Computed values

PBEsol gives tetragonal Tl2Ge2Cl3Br3 (P-4m2, No. 115) (under an applied pressure of 0.5 GPa) a volume of 28.6 Å³ per atom. In experiments on unstrained BaSe3 (P-421m), the volume is 28.15 Å³/atom (diffraction). PBEsol gives BaSe3 (P-421m) (-3% uniaxial strain along [100]) a volume of 26.7 Å³ per atom. PBEsol predicts that Ga3AlN2P2 (Cmm2) (+3.6% biaxial strain in the (001) plane) has a lowest optical phonon at the zone centre (negative if imaginary) of 112.3 cm⁻¹. PBE predicts that rhombohedral Si5Ge4Sn (R3m, No. 160) (under biaxial strain of +0.8% in the (0001) plane) has a strain normal to the (0001) plane of -0.305 %. PBEsol gives Tl2ClBr (Imma) a hole mass (harmonic mean over directions) of 0.343 m_e and an energy relative to the R-3m order of 3.348 meV/atom. Experiment gives unstrained CsMgCl3 (P63/mmc) a band gap of 8.5 eV. optB88-vdW gives hexagonal cesium magnesium chloride (under biaxial strain of -1.5% in the (0001) plane) a theoretical smallest direct gap of 5.425 eV. PBEsol gives monoclinic TiVO4 (P21/c, No. 14) (under biaxial strain of -0.5% in the (001) plane) a net magnetic moment of 0.17 μB per atom. r2SCAN predicts that hexagonal MoTiC2 (P-6m2, No. 187) (remark: without LO-TO splitting) has a highest zone-center phonon frequency of 698 cm⁻¹. CHGNet 0.3.0 (machine-learned potential) gives monoclinic strontium dialuminate (C2/c, No. 15) (uniaxial [100] strain of -1.2%) an energy relative to the unstrained cell of 0.595 meV/atom and a uniaxial stress, positive in tension of -1.126 GPa. Experiment gives unstrained CdTe (F-43m) a highest zone-centre phonon of 141 cm⁻¹ (Raman scattering). Stillinger-Weber (force field) predicts that hexagonal cadmium telluride (P63mc, No. 186) (uniaxial [1-100] strain of +1.5%) (remark: without LO-TO splitting) has a highest zone-center phonon frequency of 169 cm⁻¹. PBE predicts that orthorhombic Pb2SSe (Pmm2, No. 25) (remark: doubtful) has a hole mass (harmonic mean over directions) of 0.132 m_e. LDA predicts that rhombohedral ScInN2 (R-3m, No. 166) has a mean electron effective mass of 0.70 electron masses. PBE gives W2MoC3 (P-6m2) (+2% uniaxial strain along [11-20], other dimensions held) a density of states within about 0.2 eV of the Fermi level of 0.184 states/eV per atom, an energy relative to the unstrained cell of 7.892 meV/atom and a uniaxial stress, positive in tension of 12.61 GPa. PBE gives cubic Pb4Te3Se (Pm-3m, No. 221) (uniaxial [110] strain of +2%) (remark: doubtful: the gap is so narrow that the bands may be crossed or inverted) a theoretical smallest direct gap of 0.140 eV. When PtSi (Pnma) is measured, the volume is 14.95 Å³/atom (diffraction). r2SCAN gives cubic platinum silicide (F-43m, No. 216) a volume of 19.6 Å³ per atom. PBE gives trigonal NbMo3N4 (P-3m1, No. 164) a density of states within about 0.2 eV of the Fermi level of 0.460 states/eV per atom. MACE-MPA-0 (machine-learned potential) gives FeSb (P63/mmc) (remark: not the ground state) a volume of 17.7 Å³ per atom. rev-vdW-DF2 predicts that orthorhombic PdSeS (Pca21, No. 29) has a formation energy of -0.31 eV per atom. PET-OMat-S (machine-learned potential) gives palladosilicide (palladium silicide) (under an applied pressure of 5 GPa) (remark: without LO-TO splitting) a highest zone-center phonon frequency of 364 cm⁻¹. PBE+U predicts that HgCo3OF6 (Cmc21) has a formation energy of -1.88 eV per atom. PBEsol gives cubic MgLu2S4 (Fd-3m, No. 227) ((001) biaxial strain, ε∥ = +3.6%, ε⊥ = 0) a mean in-plane stress, positive in tension of 4.825 GPa. PET-OMat-S+D3(BJ) (machine-learned potential) gives monoclinic vanadium(II) chloride (C2/m, No. 12) ((001) biaxial strain, ε∥ = +2.25%, ε⊥ = 0) (remark: doubtful: it relaxed to a cell whose proportions differ from the given one's by over 8%) an energy relative to the unstrained cell of 6.822 meV/atom and a mean in-plane stress, positive in tension of 2.242 GPa. r2SCAN gives orthorhombic YSc5N6 (Pmmm, No. 47) (under biaxial strain of +0.8% in the (001) plane) a lattice constant a of 3.258 Å, a lattice constant b of 4.627 Å, a lattice constant c of 9.687 Å, a density of 4.522 g/cm³, a mean distance to the nearest neighbour of 2.268 Å and a shortest distance from Y to its first shell of neighbours of 2.314 Å. optB88-vdW gives GeSiC2 (R3m) (-0.5% biaxial strain in the (11-20) plane) a volume of 11.3 Å³ per atom. PBEsol gives hexagonal NaSnP (P63mc, No. 186) a volume of 25.5 Å³ per atom. SevenNet-l3i5 (machine-learned potential) predicts that monoclinic Ga4SeS3 (Pm, No. 6) has a formation energy of -0.57 eV per atom. PBEsol predicts that CrNbN2 (P-6m2) (spins alternating (10-10) planes) has a density of 7.643 g/cm³ and a mean distance to the nearest neighbour of 2.092 Å. SevenNet-l3i5 (machine-learned potential) predicts that monoclinic MoV3O8 (C2/m, No. 12) has a volume of 10.9 Å³ per atom. rVV10 predicts that tetragonal RuIn3 (P42/mnm, No. 136) has a theoretical smallest direct gap of 0.567 eV. Measurements on MoTe2 (P63/mmc) find a smallest direct gap of 1.06 eV (roughly, as the A exciton's energy, at an unstated temperature, by spectroscopic ellipsometry, on exfoliated multilayer flakes). HSE06@PBE predicts that 2H-MoTe2 (P63/mmc) (+4.5% biaxial strain in the (0001) plane, other dimensions held) has a theoretical smallest direct gap of 1.202 eV. LDA predicts that alpha-boron suboxide has a formation energy of -0.80 eV per atom. In the lab, LiF (Fm-3m) shows a band gap of 13.6 eV (direct). GW (G₀W₀@PBE) gives lithium fluoride a theoretical band gap of 13.73 eV.